rhombohedral ZrGaMgP3O12 (R3c, rhombohedral), temperature: 300 by Boltzmann equation in PET-MAD, on a structure that the potential relaxed and DFT didn't -> fractional contribution of the wave-like channel to κph at room temperature from the BTE using a machine-learning potential (MLP) 44.56 %, MLIP-BTE ratio of four-phonon to total scattering for heat-conducting modes at room temperature 12.7 %, phonon mean free path at which the normalized cumulative κL reaches 0.5 (BTE with an MLFF, T = 300 K) 4.8 nm, a-axis lattice thermal conductivity at room temperature (BTE, machine-learned potential) 1.54 W/(m·K), b-axis lattice thermal conductivity at room temperature (machine-learned interatomic potential, phonon BTE) 1.54 W/(m·K), c-axis lattice thermal conductivity at room temperature from the Boltzmann transport equation with a machine-learned potential 1.45 W/(m·K)
rhombohedral Ba2MgB2O6 (R-3m, rhombohedral) by HSE06 -> calculated direct gap Eg^dir 6.73 eV
rhombohedral MoAg6Cl12 (R-3, rhombohedral) by r2SCAN -> V/N 23.9 Å^3/atom
cubic Ni6GeO8 (Fm-3m, cubic) by Meep, on r2SCAN+U with the gap of HSE06 -> WGP ER (λ = 248 nm) 7.9 dB, transmission of the wire grid at 248 nm 72 %
hexagonal HgAs2 (P63/mmc, hexagonal) by optB86b-vdW -> density 7.38 g/cm³, electronic density of states at the Fermi level N(EF) 0.11 per eV per atom
rhombohedral Sc5Se4S (R-3m, rhombohedral), spin-orbit: if heavy by r2SCAN with the coupling to phonons -> Sommerfeld coefficient γ (r2SCAN, SOC-corrected where applicable) 21.61 mJ/(mol K²)
InGaN2 (Pmc21) by Boltzmann equation in r2SCAN -> relative coherence contribution to the lattice thermal conductivity at room temperature (BTE, r2SCAN) 0.00 %, κL,max/κL,min at room temperature (r2SCAN, BTE) 1.40, minimum over directions of the lattice thermal conductivity κl at room temperature from r2SCAN Boltzmann transport 62.54 W/(m·K), mode-averaged phonon linewidth normalized by frequency at room temperature with the r2SCAN meta-GGA 0.3 %, κl,avg at room temperature (r²SCAN) 73.38 W/(m·K)
tetragonal Sr2Sb (I4/mmm, tetragonal) by r2SCAN+rVV10 -> V/N 37.1 Å^3/atom [expt.: volume 36.29 Å³/atom (diffraction)]
monoclinic GaCuSeS (Cc, monoclinic) by HSE06 -> calculated direct gap Eg^dir 1.74 eV, density 4.95 g/cm³, signed distance to the hull of all other phases (positive above) 6 meV per atom [expt.: GaCuSeS (I-42d): optical gap 1.92 eV (temperature not clearly stated, probably 77 K, absorption)]
orthorhombic AuCsP (Cmce, orthorhombic) by r2SCAN+rVV10 -> V/N 30.1 Å^3/atom
orthorhombic GaZnCsF6 (Imma, orthorhombic), (031) surface plane by r2SCAN -> E_surf 0.54 J/m^2
monoclinic AlGa3N4 (Pm, monoclinic) by HSE06 -> valence band complexity factor Nv*K* from HSE06 1.4, smallest eigenvalue of the HSE06 hole effective mass tensor 0.96 m_0, HSE06 hole effective mass along the heaviest direction 2.11 m_0, minimum vertical separation between the two highest valence bands near the VBM (HSE06) 0.00 eV, assured hole Fermi surface complexity factor (HSE06) 1.4, assured HSE06 hole DOS effective mass 1.73 m_0
orthorhombic GaLaTe2 (Cmcm, orthorhombic), temperature: 300 by Boltzmann equation in r2SCAN+rVV10 (remark: without scattering by electrons; metallic, and in good metals electrons carry most of the heat; the lattice part leaves out scattering by electrons, so may be too high) -> average lattice thermal conductivity at room temperature (r2SCAN+rVV10) 4.07 W/(m·K), minimum over directions of the lattice thermal conductivity κl at room temperature from r2SCAN Boltzmann transport 1.99 W/(m·K), κL,max/κL,min at room temperature (r2SCAN, BTE) 3.06
tetragonal BiIn2Mg (P4/mmm, tetragonal), (103) surface plane by r2SCAN+rVV10 -> WF 4.08 eV
tetragonal VGa2O4 (P4122, tetragonal) by r2SCAN+U -> calculated energy band gap 0.41 eV
jadeite (NaAlSi2O6) (C2/c) by r2SCAN -> V/N 10.1 Å^3/atom [expt.: volume 10.02 Å³/atom (55 K, diffraction)]
CaY2Se2S2 (P2/m) by r2SCAN+rVV10 -> density 3.91 g/cm³, signed distance to the hull of all other phases (positive above) 38 meV per atom, E_coh per atom 5.52 eV/atom
monoclinic UBa2O5 (C2/c, monoclinic) by Boltzmann equation in r2SCAN -> relative coherence contribution to the lattice thermal conductivity at room temperature (BTE, r2SCAN) 8.30 %, κL,max/κL,min at room temperature (r2SCAN, BTE) 1.25, minimum over directions of the lattice thermal conductivity κl at room temperature from r2SCAN Boltzmann transport 3.27 W/(m·K), mean phonon Γ/ω at room temperature (r2SCAN BTE) 2.95 %, κl,avg at room temperature (r²SCAN) 3.61 W/(m·K)
In3CrO6 (Ia-3), gap: own, wavelength: 589, thickness: 500 by r2SCAN+U with independent particles and r2SCAN+U's gap, where absorption reaches 1 per μm (remark: 1.00 eV above the gap) -> E(α = 1 μm⁻¹) 3.13 eV
trigonal GaCo2Ge2 (P-3m1, trigonal) by r2SCAN -> calculated energy band gap 0.00 eV
Sr6Y2Al4O15 (C2) by r2SCANh, of the electrons alone, at long wavelengths -> birefringence 0.017, RI 1.773
K2LiAlAs2 (Ibam), temperature: 300 by Boltzmann equation in the hybrid HSE06 -> average lattice thermal conductivity at room temperature from the Boltzmann transport equation (HSE06) 2.95 W/(m·K), smallest eigenvalue of κ_lat (HSE06, phonon BTE, T = 300 K) 1.36 W/(m·K), ratio of largest to smallest principal lattice thermal conductivity at room temperature from the phonon Boltzmann equation at the HSE06 level 3.16, mean relative phonon linewidth at room temperature (BTE, HSE06) 1.50 %, κC/(κP + κC) at room temperature (phonon BTE, HSE06) 5.00 %
orthorhombic InS by r2SCAN+rVV10 -> density 5.11 g/cm³, signed distance to the hull of all other phases (positive above) -35 meV per atom, E_coh per atom 3.55 eV/atom [expt.: density 5.18 g/cm³]
orthorhombic FeHoC2 (Amm2, orthorhombic), gap: HSE06, wavelength: 193, period: 100, width: 30, height: 150 by PBEsol, with independent particles -> Re(ñ) of the film at 193 nm 1.91, k (film, λ = 193 nm) 1.68